Computed values

Ir₃Ge₇ [#229]; r²SCAN; Ge-p PDOS at EF: 0.040 per eV per atom of any kind
kermesite (Sb₂OS₂); HSE; theoretical Eg (direct): 1.98 eV
Cd₃GaSb₃ [#20]; r2SCAN+rVV10; heat of formation: -0.02 eV atom⁻¹
CuPdF₆ [#2]; r²SCAN; calculated density: 4.95 g/cm^3; E_compound − E_competing phases: -35 meV/atom; cohesive energy: 3.27 eV atom⁻¹
Y2In3N5 [Cmc21]; HSE; theoretical bandgap: 2.24 eV
ZnIn₂Se₄ [#82]; r2SCANh; magnetic moment per atom: 0.00 μB per atom
Cs₂MgSe₂ [#72]; HSEsol; magnetic moment per atom: 0.00 μB per atom
In2SbAs [I-42d]; r2SCAN with spin-orbit coupling; Eg (r2SCAN+SOC): 0.12 eV [experiment: InAs0.50Sb0.50 (alloy, zinc blende, F-43m): band gap 0.11 eV (film, 5 K, magneto-infrared transmission)]
TiBe₂C₂ [#164]; r2SCAN+rVV10; shear modulus G: 233.6 GPa; Young's modulus E: 526 GPa
Ba₂CuO₂Br₂ [#11]; r2SCAN+rVV10; volume: 27.1 A^3/atom
spinel CoCr₂O₄; PBEsol+DMFT at 600 K; magnetic-ion contribution to the states at the poorer edge of that gap: 38 %
Mn₂(OH)₃I [#11]; r²SCAN; maximum local moment m_max: 4.21 Bohr magnetons; spontaneous magnetization: 0.00 T; ferromagnetic stabilization energy relative to the lowest competing magnetic order: -20 meV per magnetic atom
Cs2AuCl4 [Cmmm]; HSE; magnetic moment per atom: 0.00 μB per atom
BeCo₂OF₄ [#141]; r2SCAN+U; maximum altermagnetic splitting ΔE_max: 0.28 eV; mean altermagnetic spin-splitting energy ⟨ΔE⟩: 0.033 eV; stabilization energy of the best altermagnetic state over the best non-altermagnetic state: 1.5 meV per magnetic atom
YPd₂Sn [#225]; r²SCAN; bulk modulus: 118 GPa
MnAl2O4 [I-4]; r²SCAN; heat of formation: -2.82 eV atom⁻¹ [experiment: MnAl2O4 (spinel, Fd-3m): formation enthalpy -501.4 kcal/mol, or -3.106 eV/atom (298 K)]
OsZn [#187]; r²SCAN; heat of formation: 0.22 eV atom⁻¹
CsLiS [#129]; GGA-PBE; heat of formation: -1.19 eV atom⁻¹
half-Heusler ZrCoAs; DFT-LDA; volume: 15.6 A^3/atom
Mg(HF)₂(BF₄)₂ [#14]; r2SCAN+rVV10; magnetic moment per atom: 0.00 μB per atom
La₈P₃I₉ [#12]; r2SCAN+rVV10; heat of formation: -1.76 eV atom⁻¹
Hf₃SnN [#221]; r2SCAN+rVV10; magnetic moment per atom: 0.00 μB per atom
K₃BAs₂ [#15]; r2SCAN+rVV10; calculated density: 2.54 g/cm^3; E_compound − E_competing phases: -15 meV/atom; cohesive energy: 3.03 eV atom⁻¹ [experiment: density 2.464 g/cm³ (monoclinic, calculated from X-ray cell)]
Cs₂BaGe₄ [#115]; r2SCAN+rVV10; magnetic moment per atom: 0.05 μB per atom